With the learned potential PET-OMATPES, at its own relaxed structure and not DFT's, we obtain for EuNi3N3 (space group Pmma, No. 51) an equilibrium volume predicted by a machine-learned interatomic potential of 16.42 Å^3/atom, a MLIP formation energy (MLIP-relaxed structures) of -0.257 eV atom⁻¹ and a ML-potential decomposition energy (negative if stable, all structures relaxed with the same potential) of 105 meV atom⁻¹.

With the learned potential PET-MAD, at its own relaxed structure and not DFT's, we obtain for GaSi3N5 (space group C2/m, No. 12) an equilibrium volume predicted by a machine-learned interatomic potential of 11.22 Å^3/atom, a MLIP formation energy (MLIP-relaxed structures) of -1.033 eV atom⁻¹ and a ML-potential decomposition energy (negative if stable, all structures relaxed with the same potential) of 99 meV atom⁻¹.

Calculations on YCuS2 (space group P4/nmm, No. 129) with the learned potential PET-MAD, at its own relaxed structure and not DFT's yield an equilibrium volume predicted by a machine-learned interatomic potential of 20.95 Å^3/atom, a MLIP formation energy (MLIP-relaxed structures) of -1.499 eV atom⁻¹ and a ML-potential decomposition energy (negative if stable, all structures relaxed with the same potential) of 115 meV atom⁻¹. Experiment gives YCuS2 (Pnma) a volume of 21.06 Å³/atom (diffraction).

With the learned potential PET-MAD, at its own relaxed structure and not DFT's, we obtain for Pt2O3 (space group R-3m) an equilibrium volume predicted by a machine-learned interatomic potential of 13.94 Å^3/atom, a MLIP formation energy (MLIP-relaxed structures) of -0.365 eV atom⁻¹ and a ML-potential decomposition energy (negative if stable, all structures relaxed with the same potential) of 219 meV atom⁻¹.

Calculations on Zn3B4Sb5 (space group P1) with the learned potential PET-MAD, at its own relaxed structure and not DFT's yield an equilibrium volume predicted by a machine-learned interatomic potential of 20.37 Å^3/atom, a MLIP formation energy (MLIP-relaxed structures) of 0.087 eV atom⁻¹ and a ML-potential decomposition energy (negative if stable, all structures relaxed with the same potential) of 151 meV atom⁻¹.

With the learned potential PET-MAD, at its own relaxed structure and not DFT's, we obtain for LaHfAsO6 (space group P21/c, No. 14) an equilibrium volume predicted by a machine-learned interatomic potential of 13.34 Å^3/atom, a MLIP formation energy (MLIP-relaxed structures) of -2.916 eV atom⁻¹ and a ML-potential decomposition energy (negative if stable, all structures relaxed with the same potential) of 91 meV atom⁻¹.

With the learned potential PET-MAD, at its own relaxed structure and not DFT's, we obtain for YIrB (space group P21/m, No. 11) an equilibrium volume predicted by a machine-learned interatomic potential of 15.90 Å^3/atom, a MLIP formation energy (MLIP-relaxed structures) of -0.735 eV atom⁻¹ and a ML-potential decomposition energy (negative if stable, all structures relaxed with the same potential) of 88 meV atom⁻¹.

With the learned potential PET-MAD, at its own relaxed structure and not DFT's, we obtain for CuGa (space group R-3m, No. 166) an equilibrium volume predicted by a machine-learned interatomic potential of 14.73 Å^3/atom, a MLIP formation energy (MLIP-relaxed structures) of -0.072 eV atom⁻¹ and a ML-potential decomposition energy (negative if stable, all structures relaxed with the same potential) of 45 meV atom⁻¹.

Calculations on Zr4Nb4Al5 (space group C2/m, No. 12) with the learned potential PET-MAD, at its own relaxed structure and not DFT's yield an equilibrium volume predicted by a machine-learned interatomic potential of 18.73 Å^3/atom, a MLIP formation energy (MLIP-relaxed structures) of -0.373 eV atom⁻¹ and a ML-potential decomposition energy (negative if stable, all structures relaxed with the same potential) of 68 meV atom⁻¹.

Calculations on Cu3TaO4 (space group C2/c, No. 15) with the learned potential PET-MAD, at its own relaxed structure and not DFT's yield an equilibrium volume predicted by a machine-learned interatomic potential of 13.66 Å^3/atom, a MLIP formation energy (MLIP-relaxed structures) of -1.537 eV atom⁻¹ and a ML-potential decomposition energy (negative if stable, all structures relaxed with the same potential) of 95 meV atom⁻¹.

With the learned potential PET-OMATPES, at its own relaxed structure and not DFT's, we obtain for U2CoIr3 (space group P63/mmc) an equilibrium volume predicted by a machine-learned interatomic potential of 17.11 Å^3/atom, a MLIP formation energy (MLIP-relaxed structures) of -0.581 eV atom⁻¹ and a ML-potential decomposition energy (negative if stable, all structures relaxed with the same potential) of 12 meV atom⁻¹.

With the learned potential PET-MAD, at its own relaxed structure and not DFT's, we obtain for Y2C3 (space group C2/m) an equilibrium volume predicted by a machine-learned interatomic potential of 13.95 Å^3/atom, a MLIP formation energy (MLIP-relaxed structures) of -0.362 eV atom⁻¹ and a ML-potential decomposition energy (negative if stable, all structures relaxed with the same potential) of 111 meV atom⁻¹.

Calculations on PtTaTe4 (space group Pm, No. 6) with the learned potential PET-MAD, at its own relaxed structure and not DFT's yield an equilibrium volume predicted by a machine-learned interatomic potential of 29.00 Å^3/atom, a MLIP formation energy (MLIP-relaxed structures) of -0.387 eV atom⁻¹ and a ML-potential decomposition energy (negative if stable, all structures relaxed with the same potential) of 57 meV atom⁻¹.

Calculations on ZnPtS2 (space group P2) with the learned potential PET-MAD, at its own relaxed structure and not DFT's yield an equilibrium volume predicted by a machine-learned interatomic potential of 19.54 Å^3/atom, a MLIP formation energy (MLIP-relaxed structures) of -0.623 eV atom⁻¹ and a ML-potential decomposition energy (negative if stable, all structures relaxed with the same potential) of 145 meV atom⁻¹.

With the learned potential PET-MAD, at its own relaxed structure and not DFT's, we obtain for Zn3Au2F12 (space group P-1) an equilibrium volume predicted by a machine-learned interatomic potential of 13.40 Å^3/atom, a MLIP formation energy (MLIP-relaxed structures) of -1.880 eV atom⁻¹ and a ML-potential decomposition energy (negative if stable, all structures relaxed with the same potential) of 64 meV atom⁻¹.

Calculations on HfMo (space group Imma, No. 74) with the learned potential PET-MAD, at its own relaxed structure and not DFT's yield an equilibrium volume predicted by a machine-learned interatomic potential of 18.51 Å^3/atom, a MLIP formation energy (MLIP-relaxed structures) of -0.122 eV atom⁻¹ and a ML-potential decomposition energy (negative if stable, all structures relaxed with the same potential) of 0.0 meV atom⁻¹.